GaAlInP3 (space group P3m1), (11-20) surface, 7.9 Å film by DFT-PBEsol => E_surf 0.78 J/m2
3C-SiC, B at the C position (BC), 1-in-27 replacement by MACE-MPA-0 (machine-learned potential) => energy of substitution 1.71 eV
TiO2, (100) surface slab, t ≈ 12 Å, outermost O atoms replaced with Se by DFT-PBEsol => mean nearest-neighbour distance 1.880 Å, vertical distance between the top and bottom atoms 13.22 Å, distance from a substituent to the closest unsubstituted atom of the slab 2.405 Å
Cu2O (space group Pn-3m) by DFT (LDA) => Voigt–Reuss–Hill shear modulus 4.79 GPa, VRH Young's modulus 14.21 GPa, C11 159.3 GPa, C12 141.8 GPa, C44 3.13 GPa, Voigt-Reuss-Hill Poisson ratio ν_VRH 0.484; vs observed: shear modulus 10.3 GPa (Cu2O type, 293 K, Hill average from single-crystal elastic constants, ultrasonic pulse), Young's modulus 30.12 GPa, C11 126.1 GPa (cuprite, 293 K), C12 100.3 GPa (pulse-echo), C44 13.6 GPa (cuprite, 293 K), Poisson's ratio 0.453 (Cu2O type, 293 K, Hill average from single-crystal elastic constants, ultrasonic pulse)
4H-GaSe, two-dimensional (2D) nanosheet, 4-layer stack by DFT (LDA) => harmonic average of the effective mass of holes over crystal directions 1.778 m₀
CaLa3Sn2 (space group P-3m1) by DFT-PBE => volume per atom 32.1 A^3/atom
GaBi, (110) film, about 13 Å thick by SCAN => workfunction 4.28 eV
half-Heusler YNiBi, neutral antisite Bi on the Y sublattice (BiY), cell size N_atoms = 24 by DFT-HSE06 => theoretical largest spacing between adjacent energy levels near the Fermi level 0.355 eV, theoretical electronic gap between occupied and empty levels 0.355 eV
corundum-type In2O3 (space group R-3c), (0001) surface, 4.9 Å film by PBE+rVV10L (remark: doubtful: it includes the strain energy of another functional's geometry) => E_surf 1.28 J/m2
MoCrS4 (space group P-6m2), neutral antisite Cr on the S sublattice (CrS) (next to 3 Cr), vs. pure elements, 24 atoms/cell by MACE-MPA-0 (machine-learned potential) (remark: doubtful: it includes the strain energy of another functional's geometry) => formation energy E_f 2.39 eV
hcp Ru (space group P63/mmc), Au substituting for Ru, 6.25% Au by revPBE => density of states N(E) averaged over approximately E_F ± 0.4 eV 0.986 states/eV per atom
Sc3InGa2N6 (space group C2) by DFT-PBE => theoretical electronic band gap 1.69 eV
GeSi3 (space group Pmma) by DFT-r2SCAN => unit cell dimension a 3.882 Å, b-axis lattice constant 3.886 Å, lattice constant c 10.97 Å
MgCd2Te3 (space group P3m1), (11-20) slab, t_film = 7.0 Å by DFT-PBE => ionisation energy 5.42 eV
ScAlO3 (space group C2/m), neutral Al vacancy defect (VAl), vs. pure elements, 30 atoms/cell by MACE-MPA-0+D3(BJ) (machine-learned potential) => formation energy E_f 11.43 eV
α-Al, substitutional Cd impurity (CdAl), 1.85% Cd doping by DFT-r2SCAN => avg. dopant–NN distance (12 neighbors) 2.877 Å, relative change in volume per atom 0.833 %
TlGaAlP3 (space group Imm2), (010) surface, 6.0 Å film by vdW-DF-cx => ionisation energy 5.24 eV
SnSi3 (space group R-3m) by DFT-r2SCAN => density of states N(E) averaged over approximately E_F ± 0.4 eV 0.070 states/eV per atom
Ti2MoN3 (space group Immm) by DFT (LDA) => density of states N(E) averaged over approximately E_F ± 0.4 eV 0.445 states/eV per atom
ZrVSe2Te2 (space group Pm) by PBE+D3(BJ) => density of states N(E) averaged over approximately E_F ± 0.2 eV 0.520 states/eV per atom, spin polarization around the Fermi energy 56.09 %, largest atomic spin magnetic moment 1.338 μ_B
Na2PdAuPb2 (space group F222) by DFT-PBE => density of states N(E) averaged over approximately E_F ± 0.4 eV 0.334 states/eV per atom
β1-NiZn (space group P4/mmm) by DFT (LDA) => density of states N(E) averaged over approximately E_F ± 0.2 eV 0.303 states/eV per atom, mean magnitude of the group velocity on the Fermi surface 7.056 10⁵ m/s
VCoAg (space group Imm2), (100) slab, t_film = 4.5 Å by DFT-PBE (remark: doubtful) => E_surf 1.79 J/m2
HfZr5Au2Ag (space group Fmm2), (100) slab, t_film = 6.9 Å by DFT (LDA) => density of states N(E) averaged over approximately E_F ± 0.2 eV 1.437 states/eV per atom
In2Sb2Se3Te3 (space group Cm), two-dimensional (2D) nanosheet, 2-layer stack by HSE06@PBE => theoretical min. direct gap 0.848 eV
Ta3Ti (space group Cmmm), (010) slab, t_film = 4.7 Å by DFT-PBE => E_surf 2.21 J/m2
Ga4P3As (space group R-3m), neutral antisite Ga on the P sublattice (GaP), cell size N_atoms = 32 by DFT-PBE => theoretical electronic gap between occupied and empty levels 0.000 eV
GaSb (space group I-4m2), (100) slab, t_film = 11.1 Å by DFT-PBEsol (remark: doubtful: it includes the strain energy of another functional's geometry) => E_surf 0.42 J/m2
Pt3SSe5 (space group P3m1), Sb at the Se position (SbSe) (site 3 of 5), 20% Sb doping by DFT (LDA) => density of states N(E) averaged over approximately E_F ± 0.4 eV 0.312 states/eV per atom
BaSrZr2O6 (space group I-42m), (100) surface, 11.8 Å film by DFT-PBE => mean nearest-neighbour distance 2.155 Å, film thickness (nucleus to nucleus) 10.83 Å, minimum atomic pair distance r_min 1.933 Å
KLiBiNbO6 (space group R3) by DFT-PBE => harmonic average of the effective mass of holes over crystal directions 2.431 m₀
NaSrPbLaTi4O12 (space group P-42m) by DFT-PBE => average electron effective mass 0.70 m₀